optB88-vdW run on Ba2GeTe5 (Cm, monoclinic), neutral vacancy on the Ba sublattice, 32-atom simulation cell finished: density of electronic states g(E) within roughly 0.4 eV on either side of the Fermi level = 0.375 states/eV per atom
BEEF-vdW run on Hf3VN (Cmcm) (remark: doubtful: it includes the strain energy of another functional's geometry) finished: E_f = -0.61 eV/atom
hybrid DFT (HSE06) run on PdPt9Al6 (Cm), close pair finished: density of electronic states g(E) within roughly 0.4 eV on either side of the Fermi level = 0.234 states/eV per atom
DFT (r2SCAN) run on TiMnFePt (F-43m, cubic), neutral vacancy on the Mn sublattice, 32-atom cell, chemical potentials of the pure elements (remark: doubtful: it includes the strain energy of another functional's geometry) finished: defect formation energy = 2.36 eV
LC-ωPBE run on Rb2MgClBr3 (Immm, orthorhombic) finished: calculated bandgap = 10.47 eV
DFT (r2SCAN) run on ZrMoO4 (I4_1/amd, tetragonal) finished: magnetic moment = 0.33 μ_B/atom
hybrid DFT (HSE06) run on Cs2KRbCa4Bi4 (I4mm) finished: modulus of rigidity (Hill average) = 8.51 GPa, E_VRH = 21.82 GPa, ΔH_mix relative to CsRbCa2Bi2 (P4mm) and CsKCa2Bi2 (P4mm) = 0.124 meV/atom, VRH Poisson's ratio = 0.282, v_L (polycrystal) = 2.539 km s⁻¹, speed of sound (shear waves, polycrystal) = 1.399 km s⁻¹
DFT (r2SCAN) run on Pd12Zn3Bi (P4/mmm, tetragonal), Zn-site Cu (site 2 of 2), 1 out of 6 finished: density of electronic states g(E) within roughly 0.4 eV on either side of the Fermi level = 0.739 states/eV per atom
DFT (LDA) run on Hf4CuSi (P4/mcc) finished: density of electronic states g(E) within roughly 0.4 eV on either side of the Fermi level = 0.972 states/eV per atom
HISS run on Be3N2, (10-10) film, about 7 Å thick, with Mg for the outermost Be finished: calculated bandgap = 2.12 eV
DFT (r2SCAN) run on SrScAs (P4/nmm, tetragonal), neutral vacancy on the As sublattice, 48-atom simulation cell finished: mean radial displacement of the defect's first coordination shell (positive outward) = 0.002 Å, greatest distance moved by any host atom = 0.082 Å
MACE-MPA-0 (machine-learned potential) run on In2GaPSb2 (I-4m2), neutral Ga-on-Sb antisite, 30-atom cell, from the pure elements finished: defect formation energy = 0.62 eV
TM run on Ag6SiSO8 (I4_1/amd, tetragonal), Ag-site Ru (4-fold site), 1 out of 12 (remark: doubtful: the moment doesn't fit the electron count, so bands are partly filled on this k-mesh) finished: net spin magnetisation per cell = 2.572 Bohr magnetons, largest on-site spin moment = 2.129 Bohr magnetons
DFT-PBEsol run on La2Pd6Al, thin film exposing the (10-10) face, ~10 Å thick, indexed on the ordered crystal's axes, outermost La replaced by Lu finished: workfunction = 3.87 eV
DFT (r2SCAN) run on SrPd6In6 (C2/m, monoclinic), neutral Pd self-interstitial, 26-atom simulation cell finished: density of electronic states g(E) within roughly 0.4 eV on either side of the Fermi level = 0.419 states/eV per atom
DFT (r2SCAN) run on ZrF4, neutral vacancy on the F sublattice in a sheet, 40-atom simulation cell finished: EA = 3.80 eV
hybrid DFT (HSE06) run on PdAu2Zn2 (R-3m, rhombohedral), neutral vacancy on the Au sublattice, 35-atom cell, chemical potentials of the pure elements (remark: doubtful: it includes the strain energy of another functional's geometry) finished: defect formation energy = 0.58 eV
DFT (LDA) run on CsAgF3 (I4/mcm, tetragonal) finished: atomic volume = 16.3 Å³ per atom [experiment: volume 17.94 Å³/atom (diffraction)]
DFT (r2SCAN) run on In3AlN3As (P3m1, trigonal), neutral vacancy on the N sublattice (site 3 of 3), 32-atom simulation cell finished: greatest distance moved by any host atom = 0.177 Å
HISS run on ZnAs2 (P43212), (001) surface, 9.7 Å film finished: ionisation energy = 5.32 eV
PET-OMat-S (machine-learned potential) run on LiO (P4_2/mnm, tetragonal), neutral vacancy on the O sublattice, lithium-rich, 32 atoms/cell finished: defect formation energy = -2.10 eV
BEEF-vdW run on ordered Ag4Al1.5Ga1.5 (Pm, monoclinic) (remark: doubtful: it includes the strain energy of another functional's geometry) finished: E_f = 0.02 eV/atom
hybrid DFT (HSE06) run on K4Ag2SbBi (Amm2, orthorhombic), neutral vacancy on the Sb sublattice, 32-atom simulation cell (remark: doubtful) finished: net spin magnetisation per cell = 1 Bohr magnetons
DFT (r2SCAN) run on InB3N4(11-20) surface (P3m1, trigonal), 5.5 Å slab (remark: doubtful: the cells may differ in a second way, such as a distortion that only some of them made, so their differences needn't come from the stated change) finished: ionisation energy = 5.13 eV
MACE-MPA-0 (machine-learned potential) run on Ag3AsO4 (P-43n), Sc substituting for As, 1 in 4 finished: energy of substitution = -2.89 eV
DFT (r2SCAN) run on VW (Fd-3m, cubic), neutral antisite vanadium on the W sublattice, vanadium-rich, 32 atoms/cell finished: defect formation energy = 0.05 eV
DFT (r2SCAN) run on NbFe2Pd9 (P4/mmm), neutral Pd vacancy (site 1 of 4), 48-atom cell (remark: not the ground state) finished: density of electronic states g(E) within roughly 0.4 eV on either side of the Fermi level = 0.643 states/eV per atom, spin polarization around the Fermi energy = -41.73 %, net spin magnetisation per cell = 36.1 Bohr magnetons, largest on-site spin moment = 3.564 Bohr magnetons
rev-vdW-DF2 run on In2Au2Sn(10-11) surface (P-3m1, trigonal), 10.1 Å slab finished: calculated bandgap = 0.00 eV
DFT (LDA) run on Sc2SiSe(001) surface (Cmcm, orthorhombic), 7.4 Å slab (remark: doubtful: it includes the strain energy of another functional's geometry) finished: E_surf = 1.49 J m-2
MS1 run on Ag2CuAl2 (R3m), Pd substituting for Cu, 1 in 7 (remark: doubtful: it includes the strain energy of another functional's geometry) finished: energy of substitution = -1.11 eV
DFT-PBEsol run on TiNbN2 (P2/m), neutral Ti vacancy (site 1 of 2), 24-atom cell finished: density of electronic states g(E) within roughly 0.4 eV on either side of the Fermi level = 0.404 states/eV per atom
HLE16 run on InAlP2 (Pmm2), neutral Cu interstitial, 24-atom cell finished: calculated largest spacing between adjacent energy levels near the Fermi level = 1.620 eV, calculated HOMO-LUMO gap = 0.000 eV [experiment: Al0.5In0.5P (alloy, F-43m): smallest direct gap 2.69 eV (film, 5 K)]